Formula & Symmetry & Case & Theory & Remark & Result & measured \\
\hline
Pr2O2S & P-3m1 & +0.5% biaxial strain in the (11-20) plane & GGA-PBEsol & - & V/N 17.6 Å³ per atom & - \\
CoTi₅ & P4/mmm, No. 123 & - & r²SCAN & - & theoretical band gap 0.00 eV & - \\
Ca2FePtO6 & R-3 & - & mBEEF & - & density of states within about 0.2 eV of the Fermi energy 0.480 states/eV per atom; spin polarization near E_F 63.09 %; maximum atom-resolved spin moment 3.618 Bohr magnetons & - \\
Y2ScAlN4 & C2/m & - & PET-OMat-S+D3(BJ) (machine-learned potential) & - & G_H 112.6 GPa; Young's modulus (Voigt–Reuss–Hill average) 280.5 GPa; Poisson's ratio (Voigt–Reuss–Hill average) 0.246; longitudinal sound velocity v_l (polycrystalline) 7.979 km/s; transverse acoustic velocity v_T in polycrystalline form 4.632 km/s; Debye temperature from elastic constants 666.6 K & - \\
β-SnS & - & +1.6% [010] uniaxial strain, lateral dimensions fixed & HSE & - & median ħω of optical transitions 3.334 eV & - \\
Cs6RbKHg4P4 & Cm & on the lattice of Cs6RbKAu4P4 & GGA-PBEsol & - & density of states within about 0.4 eV of the Fermi energy 0.365 states/eV per atom & - \\
NbSSe & R3m, No. 160 & - & rVV10 & - & density of states within about 0.2 eV of the Fermi energy 1.014 states/eV per atom; G_H 22.59 GPa; Young's modulus (Voigt–Reuss–Hill average) 58.54 GPa; C11 149.8 GPa; C12 52.40 GPa; C13 12.44 GPa & - \\
NiRu₂Mo₃ & P-6m2, No. 187 & - & PET-OMat-S (machine-learned potential) & - & incompressibility 234 GPa & - \\
MgZn5S6 & P3m1 & - & GLLB-SC & - & electron effective mass 0.21 m₀ & - \\
B2 AlPd & Pm-3m, No. 221 & - & MS2 & - & theoretical band gap 0.00 eV & - \\
Sr₂SI₂ & R-3m, No. 166 & - & SevenNet-0+D3(BJ) (machine-learned potential) & - & V/N 36.3 Å³ per atom & - \\
BiAuS & P1, No. 1 & - & PET-OMat-S (machine-learned potential) & - & incompressibility 26 GPa & - \\
Nb₄Ta₂As₃Sb₃ & Cm, No. 8 & - & GGA-PBEsol & - & V/N 18.9 Å³ per atom & - \\
Al₂NbW₃N₂ & P3m1, No. 156 & - & r²SCAN & - & D_calc 11.55 g/cm3; mean nearest-neighbour distance 2.331 Å; unit cell dimension a 2.854 Å; c 14.80 Å; mean distance d_avg of the 3 nearest atoms from the W site 2.176 Å & - \\
L10 FeNi & - & - & LDA (VWN) & - & density of states within about 0.2 eV of the Fermi energy 0.699 states/eV per atom; Fermi velocity averaged over the Fermi surface 4.225 10⁵ m/s; spin polarization near E_F -21.61 %; maximum atom-resolved spin moment 2.477 Bohr magnetons & Fe0.5Ni0.5 (alloy, Fm-3m): ordered moment = 2.54 μB (single crystal, for Fe, 300 K, disordered, neutron scattering) \\
Cu₅Pt & P4/mmm, No. 123 & - & GGA-PBEsol & - & theoretical band gap 0.00 eV & - \\
MnAgPO₅ & P-1, No. 2 & - & PBEsol+DMFT & - & largest local d moment surviving at long times in the paramagnet 2.921 Bohr magnetons; largest unscreened (instantaneous) d-shell local moment 3.097 Bohr magnetons & - \\
C10H5Cl2NO2 & P-1 & at 2 GPa & evGW0@r2SCAN & - & theoretical smallest valence-to-conduction band gap at the same k-point 5.073 eV & - \\
TiAl₂SrO₆ & R32, No. 155 & - & SevenNet-l3i5 (machine-learned potential) & - & V/N 10.3 Å³ per atom & - \\
Ni₅Pu & P6/mmm, No. 191 & +1% biaxial strain parallel to (0001) & DFT-LDA & - & V/N 12.7 Å³ per atom & unstrained Ni5Pu (P6/mmm): volume = 13.62 Å³/atom (diffraction) \\
BeNaKGeI₆ & R3, No. 146 & - & HSE & - & V/N 42.9 Å³ per atom & - \\
GaLiO₂ & P6₃/mmc, No. 194 & - & GGA-PBEsol & - & V/N 10.8 Å³ per atom & GaLiO2 (Pna21): volume = 10.75 Å³/atom (diffraction) \\
Ga₂PdCo₂IrMn₂ & P-4m2, No. 115 & under an applied pressure of 8 GPa & TASK & - & magnetic moment per atom 1.23 Bohr magnetons per atom & - \\
WLaO₄ & C2/c, No. 15 & +2% biaxial strain parallel to (010) & SevenNet-0 (machine-learned potential) & - & V/N 14.5 Å³ per atom & - \\
RhNi3Al4 & P4/mmm & - & GGA-PBEsol & without LO-TO splitting & top zone-centre optical mode 401 1/cm & - \\
In₃BP₃As & Amm2, No. 38 & - & r²SCAN & - & heat of formation -0.05 eV per atom & - \\
B-Ta₂O₅ & - & +1.5% biaxial strain parallel to (001) & HSE & - & theoretical smallest valence-to-conduction band gap at the same k-point 4.714 eV; total energy per atom referenced to zero strain 4.566 meV per atom; mean in-plane stress σ_∥ (positive = tensile) 4.274 GPa & unstrained Ta2O5 (Amm2): band gap = 4.0 eV (powder, diffuse reflectance) \\
Bi₃SbTe₆ & R-3m, No. 166 & under an applied pressure of 2 GPa & rev-vdW-DF2 & - & V/N 32.6 Å³ per atom & - \\
FeMnCs₂C₆N₆ & Fm-3m, No. 225 & - & PBEsol+DMFT & - & largest local d moment surviving at long times in the paramagnet 4.758 Bohr magnetons; largest unscreened (instantaneous) d-shell local moment 4.783 Bohr magnetons & - \\
SnGeSi₄C₄ & Cm, No. 8 & under biaxial strain of -3.6% in the (010) plane, other dimensions fixed & r²SCAN & - & density of states within about 0.2 eV of the Fermi energy 0.063 states/eV per atom; mean in-plane stress σ_∥ (positive = tensile) -18.05 GPa & - \\
hcp Ni & - & - & SevenNet-l3i5 (machine-learned potential) & without LO-TO splitting & top zone-centre optical mode 293 1/cm & - \\
CrTi₂N₃ & I4/mmm, No. 139 & under biaxial strain of -2.25% in the (001) plane, other dimensions fixed & HSE & - & magnetic moment per atom 0.28 Bohr magnetons per atom & - \\